DFT results

crystal; symmetry; case; method; remark; calculated band gap [eV]; experiment
AgZrHf; I4mm, No. 107; -; HISS; -; 0.00; -
RhNaRb₂F₆; Fm-3m, No. 225; (110) facet, slab thickness = 9.0 Å; DFT (PBEsol); -; 1.41; -
Ag2CrO2; P-3m1; -; HSE12s; -; 0.00; -
ordered ScTe₀.₅Se₀.₅; P6₃/mmc, No. 194; -; HSE06 hybrid DFT; -; 0.00; -
GaCuSr₂O₃S; P4/nmm, No. 129; (100) facet, slab thickness = 9.6 Å; DFT (PBEsol); doubtful: the gap is so narrow that the bands may be crossed or inverted; 0.10; bulk GaCuSr2O3S (P4/nmm): band gap = 2.43 eV (powder, diffuse reflectance)
SnSe₃; P2₁/m, No. 11; (010) facet, slab thickness = 8.2 Å; HSE06 hybrid DFT; -; 0.00; -
Cu2SiSeTe2; Cmc21; -; BEEF-vdW; -; 0.38; -
ordered Hg₀.₅Zn₀.₅Se; I-42d, No. 122; (110) facet, slab thickness = 10.4 Å; HLE16; -; 1.80; -
In₄CuPd; I422, No. 97; (100) facet, slab thickness = 13.2 Å; r²SCAN+SOC; -; 0.00; -
ordered Ga₀.₇₅Al₀.₂₅P₀.₇₅Sb₀.₂₅; R3m, No. 160; (11-20) facet, slab thickness = 4.0 Å; PBEsol+D3(BJ); -; 1.82; -
In₂Rb₂As₂O; C2/m, No. 12; (010) facet, slab thickness = 10.7 Å; HSEsol; -; 1.33; -
ordered Ta₀.₂₅Nb₀.₇₅S₂; R-3m, No. 166; -; r2SCAN meta-GGA; -; 0.00; -
GaRh₂Ta; P4/mmm, No. 123; -; r²SCAN+SOC; -; 0.00; -
In₅Ag₁₂Au₂; -; (100)-oriented film, roughly 13 angstroms thick, using the ordered phase's crystallographic axes, outermost indium atoms replaced by tin; vdW-DF2; -; 0.00; -
VCo; P6₃/mmc, No. 194; -; r2SCAN meta-GGA; -; 0.00; -
ZnSrO₂; Pnma, No. 62; -; HSE03; -; 3.62; ZnSrO2 (Pnma): band gap = 3.95 eV (nanostructure, optical absorption edge)
Fr2Ni3S4; Fmmm; (110) surface, 5.1 Å film; HISS; -; 0.86; -
NaMg2AlSe4; I-42m; (100) surface, 15.7 Å film; BLYP+D3; -; 1.66; -
ordered KNi₂Te₀.₅Se₁.₅; Amm2, No. 38; -; DFT-LDA; -; 0.00; -
zinc-blende BP; F-43m; (110) surface, 14.4 Å film; DFT-LDA; -; 0.26; bulk BP (F-43m): band gap = 2.0 eV (300 K)
CoRu₂Sc₃; -; (110)-oriented film, thickness ≈ 9 Å, indexed as {110} in the underlying cubic cell; HSE06 hybrid DFT; -; 0.00; -
AgIn2AsSe2; I-4m2; (100) surface, 8.5 Å film; HISS+SOC; -; 0.75; -
Nb₂Y₂C₃; C2/m, No. 12; (110) facet, slab thickness = 9.7 Å; r2SCAN meta-GGA; -; 0.00; -
In₂Pd₂Sc; P-3m1, No. 164; -; DFT (PBEsol); -; 0.00; -